1. B2 RuAl (#221), +1.5% equibiaxial strain in (111): PET-MAD-S 1.6 (machine-learned potential) volume 13.5 Å³/atom; vs measured: unstrained RuAl (Pm-3m): volume = 13.39 Å³/atom (diffraction)
2. PtSi (F-43m): SevenNet-l3i5 (machine-learned potential) volume 19.9 Å³/atom; vs measured: PtSi (Pnma): volume = 14.79 Å³/atom (diffraction)